DFT results

| compound | space group | case | experiment | theory | calculated band gap [eV] |
|---|---|---|---|---|---|
| SrZnC2O6 | R-3 | +1.5% biaxial strain in the (10-10) plane | - | DD-PBE0 | 8.0 |
| O2 Si1 | #14 | (001) in-plane biaxial strain of -1.6% | unstrained O2 Si1 (α-quartz, P3121): band gap = 8.9 eV | HISS | 8.6 |
| Cl2 Cs1 | #12 | - | - | HISS | 5.0 |
| PbMgCd2TeSSe2 | P1 | - | - | GW (G0W0 from r2SCAN) | 2.5 |
| LiNbO3-type ZnGeO3 | R3c | - | - | HSE06 | 3.7 |
| B1 Ga4 P5 | #119 | - | - | r²SCAN | 0.9 |
| C4 Nb3 Zr3 | #5 | - | - | optPBE-vdW | 0.0 |
| Al2 Au1 Nb1 | #123 | - | - | MS0 | 0.0 |
| wurtzite MgTe | P63mc | -1% uniaxial strain along [11-20] | unstrained MgTe (β, wurtzite, P63mc): band gap = 3.49 eV (direct) | HSE06 | 3.3 |
| Bi4 O7 | #2 | (100) in-plane biaxial strain of -3% | unstrained Bi4 O7 (P-1): band gap = 1.82 eV (powder, UV-vis diffuse reflectance) | DD-r2SCANH | 2.4 |
| Cd4 S3 Te1 | #160 | - | - | LDA | 0.0 |
| Cl6 Fr1 Rb1 Ti1 | #216 | keeping the FrCsTiCl6 lattice | - | DD-r2SCANH | 5.4 |
| La6 O1 S1 Te4 | #12 | - | - | HSE06 | 0.0 |
| CsCl-type PdIn | - | (111) in-plane biaxial strain of -2% | unstrained PdIn (B2, Pm-3m): band gap = 0 eV (a metal, no gap) | r2SCAN+rVV10 | 0.0 |
| Ca4 Li2 N1 P1 Se2 | #139 | - | - | DD-RSH-CAM | 2.4 |
| Al1 Cu1 Pd2 | #123 | - | - | HSE06 | 0.0 |